First-principles data

- Au$_2$Sc$_3$CsTe$_6$ in C2/m, ε_[010] = -0.75%, uniaxial: LDA volume 29 Å3/atom
- FeCl2 in R-3m, +1.5% biaxial strain in the (0001) plane: rev-vdW-DF2 DOS within ~0.2 eV of E$_F$ 0.873 states/eV per atom, mean carrier speed at the Fermi energy 1.380 10⁵ m/s, spin polarization near the Fermi level -100 %, largest atomic spin magnetic moment 3.506 μ_B, E(ε) − E(0) 2.187 meV/atom, average in-plane stress (tensile positive) 1.260 GPa; vs experiment: unstrained FeCl2 (R-3m): ordered moment 4.5 μB (for Fe, neutron diffraction)
- GeGa$_2$Te$_4$ in R$\bar{3}$m, +2.4% (0001) biaxial strain: rev-vdW-DF2 calculated bandgap energy 0.0 eV
- MnZnTe2 in P-4m2: PBEsol (remark: not the ground state) volume 29 Å3/atom
- Zn$_2$PdPt in Pmmm, +2% (001) biaxial strain: WC DOS at the Fermi level 0.201 states/eV per atom, mean carrier speed at the Fermi energy 11.07 10⁵ m/s, E(ε) − E(0) 10.69 meV/atom, average in-plane stress (tensile positive) 5.750 GPa
- Zn$_2$HgCdS$_4$ in P3m1: PBEsol0 calculated bandgap energy 2.2 eV
- GaAlN$_2$ in R$\bar{3}$m: PET-MAD-S 1.6 (machine-learned potential) formation energy per atom -0.8 eV atom⁻¹
- HfSiC$_2$ in P6$_3$mc, +0.5% (0001) biaxial strain: PBE unit-cell edge length a 3.325 Å, lattice constant c 11.15 Å, density 7.171 g cm⁻³, average nearest-neighbor distance 1.979 Å, min. C–1NN distance 1.900 Å, largest C–ligand distance in the first coordination shell 2.219 Å